Formula  Symmetry  Case  Theory  Remark  Result  experiment
SnHgK2Te4  I-42m  -  PBE  -  computed E_g (direct) 0.71 eV  -
NbMnCo2  Fm-3m  -  r2SCAN  -  largest atomic magnetic moment 3.57 μ_B; μ_0M_s 1.33 T; Fermi-level spin polarization magnitude 87 %; energy of the lowest non-ferromagnetic order relative to the ferromagnetic state 100 meV per magnetic atom  -
MnLu6Sb2  P-62m  -  r2SCAN  -  computed band gap 0.00 eV  -
Au2O3  Fdd2  -  r²SCAN+rVV10  -  formation energy from the elements -0.17 eV atom⁻¹  formation enthalpy -13 kJ/mol (by differential scanning calorimetry)
LaLiC4  C2  -  HSE06  -  computed band gap 3.17 eV  -
NbLi2KO4  I-42m  -  r²SCANh  -  magnetic moment per atom 0.00 μB per atom  -
ordered AgBr0.5Cl0.5  P3m1  -  HSE06  -  magnetic moment per atom 0.00 μB per atom  -
TiAlO3  R-3  -  r2SCAN  -  mean atomic volume 9.5 Å^3/atom  -
Tl4Sb4O13  F-43m  -  r2SCAN  the magnetic order is undecided  magnetic moment per atom 0.10 μB per atom  -
Fe4CuS4  Pmmn  -  r²SCAN+rVV10  -  formation energy from the elements -0.40 eV atom⁻¹  -
WMg3O6  R-3  -  r2SCAN  -  magnetic moment per atom 0.00 μB per atom  -
S3Br3AsF6  P1  -  r²SCAN+D4  -  mean atomic volume 20.8 Å^3/atom  -
Hf(SO4)(SeO3)  Pmn21  -  r2SCAN  -  mean atomic volume 15.4 Å^3/atom  -
ScHoO2Cl2  P21/c  -  r²SCAN+rVV10  -  formation energy from the elements -3.42 eV atom⁻¹  -
In3Ni5Mg2  R-3m  -  r2SCAN  -  mean atomic volume 14.5 Å^3/atom  -
AlMnBeO4  P21/c  -  r²SCAN+U  -  formation energy from the elements -2.81 eV atom⁻¹  -
FeO  P42/mmc  -  r2SCAN  -  magnetic moment per atom 0.00 μB per atom  -
CeLaTeF4  P63mc  -  r²SCAN+U  the magnetic order is undecided  magnetic moment per atom 0.14 μB per atom  -
Co4FeTiSi2  P4/mmm  -  r2SCAN  -  largest atomic magnetic moment 3.10 μ_B; μ_0M_s 1.03 T; Fermi-level spin polarization magnitude 100 %; energy of the lowest non-ferromagnetic order relative to the ferromagnetic state 13 meV per magnetic atom  -
ordered AsCl6Br  P-1  -  PBE+D3  -  mean atomic volume 31.2 Å^3/atom  -
Ni2MgY2  P4/mbm  -  PBE  -  magnetic moment per atom 0.00 μB per atom  -
CuMgP  Pnma  -  PBE  -  mean atomic volume 15.0 Å^3/atom  -
ScHg3Br6  C2/m  -  r²SCAN+rVV10  -  formation energy from the elements -1.06 eV atom⁻¹  -
Cu2MgMn3O8  R-3m  -  PBE  -  formation energy from the elements -1.58 eV atom⁻¹  -
Be2Hf5P  I4/mcm  -  r2SCAN  -  largest atomic magnetic moment 0.55 μ_B; μ_0M_s 0.34 T; Fermi-level spin polarization magnitude 29 %; energy of the lowest non-ferromagnetic order relative to the ferromagnetic state 9 meV per magnetic atom  -
Ti2CH2  P-3m1  -  r2SCAN  -  magnetic moment per atom 0.00 μB per atom  -
tetragonal double perovskite TaYBa2O6  -  -  HSE06  -  computed E_g (direct) 5.08 eV  TaYBa2O6 (Fm-3m): band gap 4.6 eV (powder, diffuse reflectance)
Rb2KMnF6  I4/m  -  r²SCAN+U  the magnetic order is undecided  largest atomic magnetic moment 3.30 μ_B; μ_0M_s 0.27 T; energy of the lowest non-ferromagnetic order relative to the ferromagnetic state 0.0 meV per magnetic atom  -
CsFeO2  Pna21  -  r²SCAN+U+rVV10  -  mean atomic volume 18.5 Å^3/atom  -
AlCoO4H2  R-3m  -  r²SCAN+rVV10  -  magnetic moment per atom 0.00 μB per atom  -
Bi3SbI2Br2  Cm  gap: HSE06, wavelength: 589, thickness: 500  r²SCAN+rVV10 with independent particles and HSE06's gap, at 589 nm  -  real refractive index (589 nm) 3.82; refractive-index anisotropy at 589 nm 0.957  -
YRhPd4Au2  P4/mmm  -  PBE  -  magnetic moment per atom 0.00 μB per atom  -